Simulation summary

CaP₂N₄ [Cc] was studied in BEEF-vdW, where its cell volume per atom equals 11.9 Å3/atom. TaNb₂Mn [Immm] was studied in GGA-PBEsol, where its cell volume per atom equals 15.7 Å3/atom. Al₆Si₅ [R-3c] ((0001) plane strained biaxially by -2.4%) was studied in r²SCAN+D3(BJ)-ATM, where its cell volume per atom equals 18.4 Å3/atom. Ti₃W₅ [Pmm2] was studied in GGA-PBEsol, where its cell volume per atom equals 15.9 Å3/atom. Y₃AlN [Pm-3m] ((111) plane strained biaxially by +1.6%) was studied in TM, where its cell volume per atom equals 22.0 Å3/atom. Ba2Sr2Ag4Sb3As [Cm] was studied in HSE06 hybrid DFT, where its cell volume per atom equals 29.3 Å3/atom. MgZnO₂ [R3m] ((0001) plane strained biaxially by -1%) was studied in PET-OMAD-S (machine-learned potential), where its cell volume per atom equals 11.7 Å3/atom. Within r²SCAN+D3(BJ), InAt₃ [C2/m] is found to have a cell volume per atom of 43.0 Å3/atom. Sc₃GaN [Pm-3m] was studied in vdW-DF2, where its cell volume per atom equals 17.6 Å3/atom. Within GGA-PBEsol, Ta3GaC [Cmcm] is found to have a cell volume per atom of 14.4 Å3/atom. CdY3N [Pmmm] was studied in r2SCAN meta-GGA, where its cell volume per atom equals 22.7 Å3/atom. scheelite calcium tungstate (at a pressure of 6 GPa) was studied in PET-OMat-S (machine-learned potential), where its cell volume per atom equals 12.7 Å3/atom. Experimentally, CaWO4 (I41/a) at ambient pressure has a volume of 13.02 Å³/atom (298 K, diffraction). Ba₆NaCd₂In₃ [Immm] ((010) plane strained biaxially by +1%) was studied in HISS+SOC, where its cell volume per atom equals 40.3 Å3/atom. GaAl₂PAs₂ [P3m1] ((0001) plane strained biaxially by +1.2%) was studied in PBEsol+D3, where its cell volume per atom equals 22.2 Å3/atom. GaAlBAs₃ [P3m1] (at a pressure of 5 GPa) was studied in r²SCAN+D3(BJ), where its cell volume per atom equals 18.6 Å3/atom. LaScN2 [Cmmm] was studied in PET-OMAD-S (machine-learned potential), where its cell volume per atom equals 14.8 Å3/atom. Within DFT-LDA, PNSe [P3₂] is found to have a cell volume per atom of 18.0 Å3/atom. LiTaOsSi [F-43m] was studied in PET-OMat-S (machine-learned potential), where its cell volume per atom equals 14.0 Å3/atom. GaAl3Sb3As [Pmm2] was studied in HSE06 hybrid DFT, where its cell volume per atom equals 27.6 Å3/atom. Within MS-B86bl, Cd3ZnSe4 [I-42m] is found to have a cell volume per atom of 27.8 Å3/atom. Within BEEF-vdW, vanadium ditelluride (VTe₂) [P-3m1] (remark: doubtful: it relaxed to a cell whose proportions differ from the given one's by over 8%) is found to have a cell volume per atom of 27.4 Å3/atom. Experiment gives VTe2 (C2/m) a volume of 24.47 Å³/atom (diffraction). kesterite-type copper zinc germanium selenide was studied in HSE06 hybrid DFT, where its cell volume per atom equals 22.1 Å3/atom. When Cu2ZnGeSe4 (I-42m) is measured, the volume is 21.73 Å³/atom (diffraction). VSn₃O₈ [Immm] was studied in r2SCAN meta-GGA, where its cell volume per atom equals 11.5 Å3/atom. Within optB88-vdW, HgTl₂PbBr₄ [C2/m] is found to have a cell volume per atom of 35.1 Å3/atom.